DFT results

According to r2SCAN meta-GGA, La2PdSn4 (No. 38) has a reflection dip wavelength λ_dip of 460 nm and a dip reflectance of 45 %. At the r2SCAN+rVV10 level, CaLa2N (R-3m) shows a volume of 30 Å³/atom. At the r2SCAN+rVV10 level, CrSe2 (No. 160) shows a G-modulus of 22.5 GPa, an E-modulus of 56.4 GPa, a lateral contraction ratio ν of 0.25, a theoretical density of 5.75 g/cm³, a bulk modulus of 30.7 GPa and a universal elastic anisotropy index of 3.4. According to r2SCAN+rVV10, Br8OPu2 (No. 71) has a 4p orbital population per Br atom (occupied states) of 5.1 and an occupied Br 4p band centre relative to the VBM of -1.39 eV. At the r2SCAN meta-GGA level, K3NaV2O7 (C2/m) shows a G-modulus of 22.1 GPa, an E-modulus of 55.9 GPa, a lateral contraction ratio ν of 0.26, a theoretical density of 2.82 g/cm³, a bulk modulus of 37.4 GPa and a universal elastic anisotropy index of 0.67. At the r2SCAN meta-GGA level, GaGeOSc4 (No. 63) shows a 4s orbital population per Ge atom (occupied states) of 1.4, a barycentre of the filled part of the Ge 4s band referenced to the Fermi energy of -8.79 eV, a 4p orbital population per Ge atom (occupied states) of 3.4, a barycentre of the filled part of the Ge 4p band referenced to the Fermi energy of -2.50 eV, a 2p orbital population per O atom (occupied states) of 4.9 and a barycentre of the filled part of the O 2p band referenced to the Fermi energy of -6.94 eV. According to HSE06 hybrid DFT, CrMnNbO6 (No. 102) has a size of the largest magnetic moment inside any manganese atomic sphere of 2.64 μB and a size of the largest magnetic moment inside any chromium atomic sphere of 2.40 μB. According to r2SCAN shifted to the HSE06 gap, Ga3Li3O8Pd (No. 166) has an ordinary refractive index at 589 nm of 2.14 and an index of refraction along c at a wavelength of 589 nm of 1.97. According to r2SCAN meta-GGA, MgHg (Pm-3m) has a volume of 21 Å³/atom. Experiment gives it a volume of 20.35 Å³/atom (diffraction). According to r2SCAN meta-GGA, PdCu2Au2Zn2 (C2/m) has an avg. Bader charge (Pd) of -0.44 e, an avg. Bader charge (Cu) of 0.21 e, an avg. Bader charge (Au) of -0.43 e and an avg. Bader charge (Zn) of 0.44 e. At the r2SCAN+rVV10 level, ErSe6Tb2Tl3 (No. 12) shows a m*_DOS (electrons) of 3.2 m_e, an effective density of states in the conduction band at 300 K of 1.5e+20 cm^-3, a ΔE to next CB of 0.02 eV, a hole effective mass mh* of 0.28 m_e, a hole density-of-states effective mass of 0.30 m_e and an effective density of states in the valence band at 300 K of 4.2e+18 cm^-3. At the r2SCAN meta-GGA level, ThBrF3 (Pnma) shows an energy separation between the two highest valence bands of 0.00 eV. At the r2SCAN meta-GGA level, Ca2GaPt4Zn3 (No. 115) shows a heat of formation of -0.8 eV atom⁻¹. According to r2SCAN+rVV10, Au2NaTe2Tl (No. 164) has a volume of 27 Å³/atom. According to r2SCAN meta-GGA, La2Ni7 (P63/mmc) has a slope of ln(magnetic moment) vs. ln(volume) of 2.40 and a bulk modulus of 130 GPa. According to r2SCAN meta-GGA, Al5NbRu6 (No. 65) has a G-modulus of 117 GPa, an E-modulus of 301 GPa, a lateral contraction ratio ν of 0.28, a theoretical density of 8.42 g/cm³, a bulk modulus of 229 GPa and a universal elastic anisotropy index of 0.02. According to r2SCAN+rVV10, Bi4CaLaY2 (No. 10) has an average interband ε₂ between 800 and 2500 nm of 15. At the r2SCAN meta-GGA level, RhRuY4 (No. 141) shows an average interband ε₂ between 800 and 2500 nm of 32. At the r2SCAN meta-GGA level, BiCY2 (No. 166) shows an unsigned quadrupole coupling constant (QCC) of Bi of 809 MHz and a highest-frequency Bi NQR line of 135 MHz. At the r2SCAN meta-GGA level, CuPdSc (No. 63) shows an elastic tensor component C11 of 184 GPa, an elastic tensor component C12 of 95.6 GPa, an elastic tensor component C13 of 118 GPa, an elastic tensor component C22 of 157 GPa, an elastic tensor component C23 of 96.3 GPa and an elastic tensor component C33 of 158 GPa. At the r2SCAN meta-GGA level, Ge7Ir2La3 (No. 65) shows a mean Bader atomic volume of lanthanum of 21.5 Å^3, a mean Bader atomic volume of iridium of 23.1 Å^3 and a mean Bader atomic volume of germanium of 20.5 Å^3. According to r2SCAN meta-GGA, NiTe2Y3Zr3 (No. 189) (remark: metallic, and in good metals electrons carry most of the heat) has a Pugh's ratio B/G of 1.55, a longitudinal wave velocity of 4.78 km s⁻¹, a transverse wave speed cT of 2.82 km s⁻¹, an average elastic wave velocity vm of 3.12 km s⁻¹, a Debye characteristic temperature of 321 K and a κL,min of 0.69 W/m·K. According to r2SCAN meta-GGA, GaIr4Zn3 (No. 139) has a minimum iridium–gallium bond distance d_min of 2.60 angstrom and a minimum iridium–zinc bond distance d_min of 2.60 angstrom. At the r2SCAN meta-GGA level, ScCo4Zn8 (I4/mmm) shows a N(EF) of 0.41 per eV per atom.